First-principles data

| Compound | Symmetry | System | Method | Remark | Result | observed |
|---|---|---|---|---|---|---|
| W2SSe3 | P3m1 | neutral S-on-W antisite (next to 3 S and 3 Se), 24-atom cell | r2SCAN+rVV10 | doubtful: the moment doesn't fit the electron count, so bands are partly filled on this k-mesh | computed largest energy gap near the Fermi level 0.365 eV; computed gap between the highest occupied and lowest unoccupied levels 0.000 eV | - |
| cubic europium difluoride | - | oxygen at the fluorine position, 1/16 substitution | DFT-PBEsol | - | substitutional energy -0.34 eV | - |
| monoclinic ordered In0.4Ga0.4Al0.2P | Cm | neutral antisite gallium on the phosphorus sublattice (next to 2 Al, 1 Ga and 1 In), 30-atom supercell | DFT (LDA) | - | computed largest energy gap near the Fermi level 0.792 eV; computed gap between the highest occupied and lowest unoccupied levels 0.000 eV | - |
| CrFe2 | - | (10-10) film, ~10 Å thick ({211} of the parent cubic lattice), outermost Fe replaced by Ni | DFT-PBEsol | - | average nearest-neighbour interatomic distance 2.358 Å; thickness d from the bottommost to the topmost atom 8.890 Å; first-neighbor distance from a substitutional site to the film's host atoms 2.315 Å | - |
| monoclinic ordered Si0.5Ge0.5 | C2/c | neutral vacancy on the germanium sublattice, 64-atom supercell | GFN1-xTB (tight binding) | - | computed gap between the highest occupied and lowest unoccupied levels 0.000 eV | - |
| rhombohedral ScBiFe2O6 | R3 | - | DFT-r2SCAN | not the ground state | largest single-site spin moment (m_max) 3.846 μ_B | - |
| 1T-tin(IV) sulfide | - | nitrogen at the sulfur position, biaxial ε_∥ = +1.6% on (0001), doping level 1/18 | DFT (LDA) | doubtful: it includes the strain energy of another functional's geometry | substitutional energy 2.84 eV | - |
| Pd2Ni3 | - | (100) film, about 7 Å thick ({211} on the underlying cubic axes) | DFT-PBE | - | workfunction 4.75 eV | - |
| TiAl4 | - | (001) film, film thickness ~10 Å, {310}-oriented with respect to the parent cubic axes | DFT-PBE | - | near-Fermi-level density of states (DOS, window half-width ≈ 0.2 eV) 0.644 states/eV per atom | - |
| orthorhombic ordered TiTa0.5Nb0.5O4 | Immm | - | LAK | doubtful: it includes the strain energy of another functional's geometry | formation enthalpy -3.20 eV per atom | - |
| Ba2CuO3 | Immm | (001) surface, 6.5 Å film | DFT-PBEsol | - | workfunction 1.69 eV | - |
| Mo2GeSi3 | Amm2 | (010) surface, 9.1 Å film | DFT-r2SCAN | - | computed energy band gap 0.00 eV | - |
| monoclinic ordered Ge0.5Si0.5O2 | P21 | - | DFT-PBEsol | - | shortest interatomic distance 1.630 Å | - |
| ilmenite-type sodium niobium oxide | - | - | DFT-PBE | - | computed minimum direct energy gap 4.096 eV | NaNbO3 (Pbcm): smallest direct gap 4.45 eV (295 K, spectroscopic ellipsometry) |
| tetragonal tantalum monophosphide | I41md | - | PET-OMat-S (machine-learned potential) | - | volume 15.9 Å3/atom | - |
| MgPbSSe | R3m | (11-20) surface, 8.1 Å film | DFT-PBE | - | electron affinity χ 3.25 eV | - |
| alpha-zirconium | - | - | DFT (LDA) | - | near-Fermi-level density of states (DOS, window half-width ≈ 0.2 eV) 1.034 states/eV per atom; Fermi-surface average of v_F 3.005 10⁵ m/s | - |
| orthorhombic PdNiGe (100) surface | Pmn21 | 3.9 Å thick | DFT-r2SCAN | - | workfunction 4.76 eV | - |
| tetragonal LuSi2NbO8 | I-4m2 | - | DFT-PBE | - | formation enthalpy -2.86 eV per atom | - |
| tetragonal RuNiCu | I4mm | - | DFT-PBEsol | doubtful: it includes the strain energy of another functional's geometry | formation enthalpy 0.19 eV per atom | - |
| rhombohedral ordered In0.2Ga0.4Al0.4Sb (11-20) surface | R3m | 4.4 Å thick | DFT-PBEsol | - | electron affinity χ 3.81 eV | - |
| ordered Zr0.5Ti0.5Si | - | (100) film, ≈8-Å-thick layer, indices in the ordered crystal's lattice basis | WC | - | near-Fermi-level density of states (DOS, window half-width ≈ 0.2 eV) 0.596 states/eV per atom | - |
| D022 NbPd3 | I4/mmm | neutral Pd vacancy (site 1 of 2), 36-atom cell | DFT-r2SCAN | - | near-Fermi-level density of states (DOS, window half-width ≈ 0.4 eV) 0.473 states/eV per atom | - |
| SiO2 | Ima2 | neutral O vacancy (site 3 of 3), 36-atom cell, O-rich | DFT-PBEsol | - | formation enthalpy 5.35 eV | - |